DFT results

crystal & symmetry & system & experiment & functional & remark & calculated band gap [eV] \\
\hline
PtS2 & - & sheet, +2.4% biaxial strain in its plane & - & HSE06@PBE & - & 2.4 \\
Ag2TaNbO6 & R3 & - & - & DFT-HSE06 & - & 3.2 \\
Ga7P4As3 & R3 & +0.5% biaxial strain in the (0001) plane & - & DFT (LDA) & - & 1.0 \\
CsCl-type CsI & Pm-3m & at 3 GPa & CsI (Pm-3m): band gap 6.14 eV (at 9 K, by three-photon spectroscopy, on a single crystal) & GW (G0W0 from LDA) & - & 5.8 \\
AlGaInAs$_{3}$ & P3m1 & - & - & PBEsol+D3(BJ) & doubtful: the gap is so narrow that the bands may be crossed or inverted & 0.1 \\
K$_2$PbSnBr$_6$ & P4/m & 4 GPa & - & GLLB-SC & - & 1.0 \\
KNaO & F-43m & - & - & DFT-PBEsol & - & 1.6 \\
Ge$_{5}$HfN$_{8}$ & I$\bar{4}$ & - & - & HSE06@PBE & - & 2.8 \\